When AgGaO2 (3-layer polytype, R-3m) at ambient pressure is measured, the band gap is 2.5 eV (powder, diffuse reflectance). HSE06 predicts that α-silver gallium oxide (under 10 GPa pressure) has a computed VBM–CBM gap of 2.22 eV. HSE06 predicts that CdLa3O [Pm-3m] has a bulk modulus of 63 GPa. LDA predicts that Sr2SnI6 [C2/m] ((001) plane strained biaxially by +3%) has a computed direct gap Eg,dir of 2.366 eV. Experimentally, unstrained CdCN2 (R-3m) has a volume of 13.10 Å³/atom (diffraction). HSE06 gives cadmium cyanamide [R-3m] ((11-20) plane strained biaxially by +0.8%) a V/N of 13.5 Å³ per atom. HSE06 predicts that Ba3Sc4O9 [R-3] has an E_form of -3.37 eV/atom. As measured, unstrained VPt (P4/mmm) has a volume of 14.08 Å³/atom (diffraction). HSE06 gives L10 VPt (+2% strain applied along the [001] axis) a V/N of 14.0 Å³ per atom. PBEsol predicts that ordered Cd0.8Hg0.2S [R3m] (under 8 GPa pressure) (remark: without LO-TO splitting) has an ω_max(Γ) of 340 cm-1. Stillinger-Weber (force field) predicts that HgZn2SeTe2 [Imm2] (+1% strain applied along the [010] axis) has a lowest zone-centre optic mode frequency (negative when imaginary) of 54.47 cm-1. r²SCAN predicts that TiSiC2 [P-4m2] (+2% uniaxial strain along [001]) has a computed VBM–CBM gap of 0.40 eV. rev-vdW-DF2 predicts that Sc2AlN3 [P-3m1] has a VRH shear modulus G of 152.0 GPa, a polycrystalline Young's modulus (Hill) of 369.0 GPa, an elastic modulus C11 of 434.9 GPa, an elastic modulus C12 of 117.6 GPa and an elastic modulus C13 of 88.22 GPa. MACE-MPA-0 (machine-learned potential) predicts that NaLiSe [R-3m] (remark: without LO-TO splitting) has an ω_max(Γ) of 383 cm-1. PBEsol+SOC gives CsRbV2N4 [F-43m] a θD^el of 389.2 K. r²SCAN predicts that FrPbF3 [R3c] has a direction-averaged hole mass mh (harmonic mean) of 0.558 mₑ. PBEsol gives Ta2NbC2Si [I4mm] (fixed Ta2VC2Si cell) a near-Fermi-level density of states (DOS, window half-width ≈ 0.2 eV) of 0.258 states/eV per atom, an intraband plasma frequency ωp (isotropic average) of 3.026 eV, an in-plane Drude plasma frequency of 3.678 eV, a c-axis Drude plasma frequency of 0.645 eV, a (ρλ)_avg over directions of 27.47 10⁻¹⁶ Ω m² and a ρλ figure of merit for basal-plane transport of 18.68 10⁻¹⁶ Ω m². PBEsol gives TiNbMoAl [P4mm] a near-Fermi-level density of states (DOS, window half-width ≈ 0.4 eV) of 0.566 states/eV per atom. MACE-MPA-0+D3(BJ) (machine-learned potential) predicts that Al2ZnSnN4 [Pm] has a bulk modulus of 177 GPa. rSCAN gives CeFeGe3 [I4mm] (-2% strain applied along the [001] axis) (remark: doubtful: the average over energy may be far from the value at the Fermi level itself, and can even change the other way) a near-Fermi-level density of states (DOS, window half-width ≈ 0.2 eV) of 0.918 states/eV per atom. HSE06 predicts that In2AlN3 [P-3m1] ((0001) biaxial strain, ε∥ = +2.4%, ε⊥ = 0) has a computed VBM–CBM gap of 1.76 eV. SevenNet-0 (machine-learned potential) predicts that YSbSe [I4/mmm] has an elastic modulus C44 of 11.41 GPa, an isotropic Poisson ratio (VRH) of 0.344, an aggregate compressional wave velocity VP of 3.807 km s⁻¹, a shear sound speed (polycrystalline) of 1.858 km s⁻¹ and a θD^el of 209.8 K. r²SCAN gives AlGa2PAs2 [I-4m2] (+3% strain applied along the [100] axis) (remark: without LO-TO splitting) an ω_max(Γ) of 386 cm-1. HSE06+D3 gives AgCOBr [Pmn21] (remark: without LO-TO splitting) an ω_max(Γ) of 2228 cm-1. optB88-vdW predicts that V2ZnN [R-3m] has an E_form of -0.74 eV/atom. As measured, unstrained ZnSiAs2 (I-42d) has a density of 4.72 g/cm³ (X-ray). r²SCAN predicts that zinc silicon arsenide [R3m] ((11-20) plane strained biaxially by -2%) has a lattice parameter c of 18.89 Å, a density ρ of 4.751 g/cm^3, an average distance from each atom to its closest neighbor of 2.334 Å, a shortest center-to-vertex distance in the Si coordination polyhedron of 2.268 Å, a first-shell Si bond distance (max.) of 2.484 Å and an out-of-plane strain normal to (11-20) of 1.641 %. LDA gives Ti4Pt4Si3Ge [P-43m] a V/N of 16.4 Å³ per atom. r²SCAN gives InGaY4N6 [Cm] a V/N of 15.9 Å³ per atom. In experiments on unstrained WO3 (P4/ncc), the volume is 13.74 Å³/atom (diffraction). PBEsol gives tetragonal tungsten trioxide [P4/ncc] ((001) plane strained biaxially by +2%) a V/N of 14.0 Å³ per atom. r²SCAN predicts that Sn2Ge3SSe4 [R3m] (remark: doubtful: it relaxed to a cell whose proportions differ from the given one's by over 8%) has an electron effective mass of 0.26 mₑ. optB88-vdW gives Rb2Li2GeO4 [C2/m] an E_form of -1.88 eV/atom. PET-OMat-S (machine-learned potential) predicts that strontium orthosilicate [I4/mmm] has a VRH shear modulus G of 80.24 GPa, a polycrystalline Young's modulus (Hill) of 198.2 GPa, an elastic modulus C11 of 207.8 GPa, an elastic modulus C12 of 82.35 GPa, an elastic modulus C13 of 82.09 GPa and an elastic modulus C33 of 214.1 GPa. PBEsol predicts that Ti2PtNiGe2 [P-4m2] (remark: doubtful) has an orientationally averaged electronic relative permittivity εr,∞ of 20.89 and a zero-frequency electronic refractive index (directional average) of 4.571. HSE06 predicts that CsRbV2As4 [F-43m] has a computed VBM–CBM gap of 0.00 eV. PBE0 gives RbKNaSb [F-43m] a computed direct gap Eg,dir of 1.904 eV.